DFT results

In5Br4I (space group C2/m) was studied in r2SCAN, where its a-axis lattice constant equals 15.52 angstrom, its unit-cell parameter b equals 4.741 angstrom, its unit cell dimension c equals 11.61 angstrom, its mass density equals 4.544 g cm⁻³, its mean nearest-neighbor separation equals 3.238 angstrom and its lattice angle β of the conventional cell equals 119.2 °.
Within rev-vdW-DF2, CaYAg2Sn2 (space group P-3m1, No. 164) is found to have a formation enthalpy of -0.5 eV per atom.
Within r2SCAN, Ta3Nb2WC6 (space group P3m1, No. 156) is found to have a mean density of states in a window of roughly ±0.4 eV centred on E_F of 0.356 states/eV per atom.
Experiment gives C26H12Br4GaS14 (P21/m) a = 7.073, b = 35.602, c = 7.661 Å (single crystal, 298.1 K, single-crystal X-ray diffraction, on the paper's own axes). C26H12Br4GaS14 (space group P21/m) (-0.8% biaxial strain in the (001) plane) was studied in r²SCAN+D3(BJ), where its a-axis lattice constant equals 6.945 angstrom, its unit-cell parameter b equals 35.06 angstrom, its unit cell dimension c equals 7.630 angstrom, its mass density equals 2.155 g cm⁻³, its mean nearest-neighbor separation equals 1.424 angstrom and its shortest Br–neighbor distance in the first coordination shell equals 2.330 angstrom.